When PZT 50/50 (R3m, rhombohedral) is calculated with HSE06, the calculated minimum direct energy gap is 3.911 eV.
We ran r2SCAN+rVV10 on the iridium platinum nickel silicide IrPt2Ni5Si8 (Pm, monoclinic) (+1.2% biaxial strain in the (001) plane) and found that its volume per atom is 13.1 Å³/atom.
We ran LDA on a two-dimensional crystal of zirconium disulfide (+1.2% uniaxial strain in its plane, at right angles to a shortest lattice vector) and found that its E_vac − E_CBM is 5.46 eV.
We ran PW91 on a sheet of Ba3SnO4 (+2% uniaxial strain along a shortest lattice vector, other dimensions held) (remark: doubtful) and found that its E_vac − E_VBM is 3.42 eV.
We ran WC on Ti3TaSi3Ge (Pm, monoclinic) and found that its N(E) within ~0.2 eV of EF is 0.595 states/eV per atom.
We ran GGA-PBEsol on LuF3 (P-3m1) and found that its softest optical mode frequency at q = 0 (negative if unstable) is 144.1 1/cm and its relative permittivity εr (electronic contribution, averaged over directions) is 2.413. Measurements on LuF3 (Pnma) find an electronic permittivity of 2.529 (along a, 295 K, polarized infrared reflectance).
When intermetallic MnFe2PtNi8 (Pmmm, orthorhombic) is calculated with WC, the N(E) within ~0.4 eV of EF is 0.794 states/eV per atom, the spin polarization P close to the Fermi level is -35.47 % and the largest single-site spin moment (m_max) is 3.347 μ_B.
When the aluminum gallium antimonide Al3GaSb4 (P-43m, cubic) (at 1.5 GPa) is calculated with PBE+D3, the calculated bandgap energy is 0.52 eV.
We ran GGA-PBEsol on the scandium yttrium nitride Sc4YN5 (I4/mmm, tetragonal) (-1% uniaxial strain along [001]) and found that its calculated bandgap energy is 0.00 eV.
We ran LDA on Ge3Si2 (R3m, rhombohedral) (-2.4% biaxial strain in the (0001) plane) (remark: doubtful: the gap is so narrow that the bands may be inverted) and found that its hole effective mass (harmonic mean over directions) is 0.098 m₀.
When Al3B5N8 (Pmm2, orthorhombic) is calculated with vdW-DF-cx, the volume per atom is 9.8 Å³/atom.
We ran GGA-PBE on the magnesium manganese arsenide MgMnAs2 (R3m, rhombohedral) and found that its volume per atom is 24.3 Å³/atom.
We ran r²SCAN on Sr2TiRuO6 (I4/m) and found that its N(E) within ~0.2 eV of EF is 0.218 states/eV per atom, its spin polarization P close to the Fermi level is -100 % and its largest single-site spin moment (m_max) is 1.458 μ_B.
When CuAu-ordered Ga2PAs is calculated with PET-OMAD-S (machine-learned potential), the softest optical mode frequency at q = 0 (negative if unstable) is 82.96 1/cm.
We ran GGA-PBE on intermetallic Nb3Mn8Al (P3m1, trigonal) and found that its net magnetic moment μ is 0.00 Bohr magnetons per atom.
We ran GGA-PBE on hexagonal molybdenum phosphide (+2.25% shear strain between [1-100] and [11-20]) (remark: without LO-TO splitting) and found that its top zone-centre optical mode is 400 1/cm. As measured, unstrained MoP (P-6m2) has a highest zone-centre phonon of 409 cm⁻¹ (single crystal, Raman at room temperature).